Formula; Symmetry; System; Functional; Remark; Result; experiment
VCo₃Se₄; P4̄3m, cubic; -; r²SCAN; -; lowest optical phonon at the zone centre (negative if imaginary) 87.95 cm⁻¹; -
BaSrNi₂Si₂; P4mm, tetragonal; -; HSE; without LO-TO splitting; highest zone-center phonon 355 cm-1; -
BaRhGeSi₂; I4mm, tetragonal; -; LDA+SOC; -; volume 19.1 Å³/atom; -
diruthenium trioxide; Immm, orthorhombic; -; GGA-PBEsol; without LO-TO splitting; highest zone-center phonon 559 cm-1; -
RbCs₂OCl; P4/mbm, tetragonal; -; MACE-MPA-0+D3(BJ) (machine-learned potential); -; bulk modulus 19 GPa; -
Cd₃SnTe₄; I4̄2m, tetragonal; -; r²SCAN; without LO-TO splitting; highest zone-center phonon 141 cm-1; -
zinc telluride; P6₄22, hexagonal; (112̄0) plane strained biaxially by +2.4%; BEEF-vdW; without LO-TO splitting; highest zone-center phonon 170 cm-1; unstrained ZnTe (F-43m): highest zone-centre phonon 176.8 cm⁻¹ (inelastic neutron scattering at room temperature)
PbB2SnO6; R-3; -; GGA-PBEsol; -; volume 12.1 Å³/atom; -